Computed values

Q: What does PBE+D3(BJ) give for the (110) surface of KF (Fm-3m) (11.3 Å film)?
A: The E_vac − E_CBM is 0.90 eV.

Q: What does HSE06@PBE give for a neutral missing tellurium atom (v_Te) (site 1 of 3) in a sheet of Sb₄SeTe₅ (20-atom cell) (remark: doubtful)?
A: The E_vac − E_CBM is 4.11 eV.

Task: estimate the HSE result for the (010) SnGe₃Te₄ surface (Cm, No. 8) (4.2 Å film).
Answer: E_vac − E_CBM 3.86 eV

Q: What does GGA-PBE give for the (010) surface of AlGaPAs (Pmc21) (20.4 Å film)?
A: The E_vac − E_CBM is 3.97 eV.

Q: What does PBE+D3(BJ) give for the (110) rock salt sodium chloride surface (8.1 Å film)?
A: The E_vac − E_CBM is 2.05 eV.
In the lab, NaCl (Fm-3m) shows an electron affinity of 0.8 eV (published photoelectric threshold minus luminescence-excitation gap).

Q: What does PBE+D3(BJ) give for a sheet of WSSe (P3m1, No. 156) (3 layers) (remark: doubtful)?
A: The E_vac − E_CBM is 3.92 eV.

Q: What does GGA-PBE give for the (100) surface of Sc4InN5 (I4/m) (3.6 Å film)?
A: The E_vac − E_CBM is 3.00 eV.

Task: estimate the GGA-PBEsol result for the (110) ScInN₂ surface (P4/mmm, No. 123) (11.4 Å film).
Answer: E_vac − E_CBM 3.82 eV

Task: estimate the vdW-DF-C09 result for a sheet of Bi₂AsSb₃Se₄Te₅ (remark: doubtful).
Answer: E_vac − E_CBM 4.37 eV

Task: estimate the GGA-PBEsol result for the (010) hafnium titanate surface (P2₁2₁2, No. 18) (7.6 Å film).
Answer: E_vac − E_CBM 3.90 eV

Task: estimate the r²SCAN result for a sheet of GeSb₂Se₄ (R3m, No. 160) (1 layer) (remark: doubtful).
Answer: E_vac − E_CBM 5.52 eV

Task: estimate the LDA result for a sheet of SnGeSe₂ (Pmc2₁, No. 26) (1 layer) (remark: doubtful).
Answer: E_vac − E_CBM 4.03 eV

Task: estimate the GGA-PBE result for the (11-20) surface of wurtzite ZnS (P63mc) (5.8 Å film).
Answer: E_vac − E_CBM 3.52 eV
In the lab, ZnS (zincblende, F-43m) shows an electron affinity of 3.9 eV.

Q: What does PBE+D3(BJ) give for a sheet of hafnium diselenide (P6₃/mmc, No. 194) (1 layer)?
A: The E_vac − E_CBM is 5.46 eV.

Task: estimate the GGA-PBEsol result for the (112̄0) wurtzite tin carbide surface (P6₃mc, No. 186) (8.9 Å film, hydrogen-capped).
Answer: E_vac − E_CBM 2.45 eV

Q: What does HSEsol give for the (112̄0) InGaSb₂ surface (P3m1, No. 156) (9.1 Å film)?
A: The E_vac − E_CBM is 3.76 eV.

Q: What does LDA give for a sheet of MoSTe (Cm, No. 8) (1 layer)?
A: The E_vac − E_CBM is 4.06 eV.

Task: estimate the r2SCAN+rVV10 result for a sheet of Hf₃ZrS₅Se₃ (Pm, No. 6) (1 layer).
Answer: E_vac − E_CBM 5.18 eV

Task: estimate the GGA-PBE result for the (11-20) surface of GeSnPCl (R3m) (7.8 Å film).
Answer: E_vac − E_CBM 4.15 eV

Q: What does HSE06@PBE give for a neutral S vacancy in a sheet of Sn2SeS3 (36-atom cell) (remark: doubtful)?
A: The E_vac − E_CBM is 5.01 eV.

Q: What does GGA-PBEsol give for a sheet of gallium telluride?
A: The E_vac − E_CBM is 3.82 eV.

Task: estimate the PW91 result for the (110) zinc blende aluminum phosphide surface (13.6 Å film).
Answer: E_vac − E_CBM 4.71 eV

Q: What does r2SCAN+D3(BJ) give for a sheet of Ga2TeSe (R3m) (3 layers) (remark: doubtful)?
A: The E_vac − E_CBM is 4.84 eV.

Task: estimate the PBE+D4 result for the (112̄0) InGa₂AsSb₂ surface (P3m1, No. 156) (8.6 Å film).
Answer: E_vac − E_CBM 3.80 eV

Task: estimate the optB88-vdW result for a sheet of WMoS₄.
Answer: E_vac − E_CBM 5.81 eV

Q: What does HSE06@PBE give for a sheet of WMoSSe₃ (Pmn2₁, No. 31) (3 layers) (remark: doubtful)?
A: The E_vac − E_CBM is 3.32 eV.

Q: What does GGA-PBEsol give for the (11-20) surface of Mg2AsCl (R3m) (4.4 Å film)?
A: The E_vac − E_CBM is 3.74 eV.

Q: What does PBE+D3(BJ) give for the (112̄0) Cd₂SeTe surface (P3m1, No. 156) (9.1 Å film)?
A: The E_vac − E_CBM is 4.10 eV.

Task: estimate the LDA result for the (010) yttrium hafnate surface (C2/m, No. 12) (9.4 Å film).
Answer: E_vac − E_CBM 2.26 eV

Q: What does HSE06@PBE give for the (112̄0) LiNbO3-type lithium tantalate surface (10.3 Å film)?
A: The E_vac − E_CBM is 2.70 eV.

Task: estimate the rSCAN result for a sheet of Pt₂TeS₃.
Answer: E_vac − E_CBM 4.54 eV

Q: What does GGA-PBEsol give for a neutral bismuth-on-antimony antisite (Bi_Sb) in a sheet of Bi₄Sb₂Te₉ (30-atom cell)?
A: The E_vac − E_CBM is 4.38 eV.